Simulation summary

Compound	Space group	Case	Theory	Remark	Electron-phonon resistivity at 300 K [uOhm cm]	experiment
ScAuGe	P63mc	-4.5% biaxial strain in the (0001) plane, other dimensions held	DFT-PBEsol	doubtful	59.4	unstrained ScAuGe (P63mc): resistivity 60 μΩ cm (polycrystal, 300 K)